DFT results

Crystal & Space group & System & experiment & Theory & Remark & Result \\
\hline
MoB2 & P6_3/mmc & - & MoB2 (P6/mmm): volume = 8.36 Å³/atom (diffraction) & DFT (PBEsol) & - & cell volume per atom 9.0 Å³ per atom \\
ordered GaTe0.25Se0.75 & P3m1 & biaxially strained by +1% in the (0001) plane & - & PBE+D3(BJ) & - & lattice constant a 3.899 angstrom; lattice constant c 15.93 angstrom; calculated density 5.096 g/cc; mean distance to the closest neighbouring atom 2.498 angstrom; min. Te–1NN distance 2.630 angstrom; longest Te–neighbour distance in the first coordination sphere 2.630 angstrom \\
Pd2B & I4/mcm & keeping the Ni2B lattice & - & DFT (PBE) & - & mean distance to the closest neighbouring atom 2.134 angstrom; Pd-site bond length averaged over the 15 nearest neighbours 2.472 angstrom \\
BiAlO3 & R-3 & at a pressure of 4.5 GPa & - & DFT (PBEsol) & - & cell volume per atom 12.6 Å³ per atom \\
TiTaAl6 & Cmmm & - & - & EAM (force field) & - & cell volume per atom 16.8 Å³ per atom \\
YSc3AlInN6 & Pmm2 & -0.8% [100] uniaxial strain & - & MACE-MPA-0 (machine-learned potential) & - & E_strain 0.824 meV atom⁻¹; uniaxial stress (tension positive) -2.797 GPa \\
LaNbO4 & P-4m2 & keeping the LuNbO4 lattice & unstrained LaNbO4 (monoclinic fergusonite, C2/c): band gap = 4.35 eV (powder, UV-vis diffuse reflectance) & HSE06@PBE & - & theoretical smallest valence-to-conduction band gap at the same k-point 2.849 eV \\
PbSiGe2 & P3m1 & +2.4% [11-20]/[1-100] shear strain & - & DFT (PBEsol) & - & theoretical energy gap 0.00 eV \\
MgAlSi & P4/nmm & - & - & SevenNet-l3i5 (machine-learned potential) & - & c44 2.29 GPa; polycrystalline Poisson's ratio ν (Hill average) 0.454 \\
Ta3GeO8 & I-42m & - & - & DFT (PBE) & - & theoretical energy gap 0.00 eV \\
Mn2SnMoO7 & Cm & biaxially strained by +1% in the (001) plane & - & DFT-LDA & - & largest local magnetic moment (spin contribution) 4.204 μB; E_strain 1.077 meV atom⁻¹; direction-averaged in-plane stress σip (positive for tension) 1.469 GPa \\
zinc-blende ZnS & F-43m & +1% uniaxial strain along [110] & unstrained ZnS (F-43m): volume = 19.78 Å³/atom (diffraction) & Stillinger-Weber (force field) & - & cell volume per atom 19.8 Å³ per atom \\
BaSnO2S & P4/mmm & at 3 GPa & - & DFT (PBE) & doubtful & average DOS within approximately ±0.2 eV of the Fermi level 0.075 states/eV per atom \\
Na4Mn7CoO16 & P2/m & - & - & DFT (r2SCAN) & - & largest local magnetic moment (spin contribution) 3.800 μB \\
defect chalcopyrite CdGa2Te4 & I-4 & +2% biaxial strain in the (100) plane, other dimensions held & - & HSE06@PBE & - & theoretical smallest valence-to-conduction band gap at the same k-point 1.719 eV \\
Li4VO4 & Cmcm & - & - & DFT (r2SCAN) & - & net magnetic moment μ 0.11 Bohr magnetons per atom \\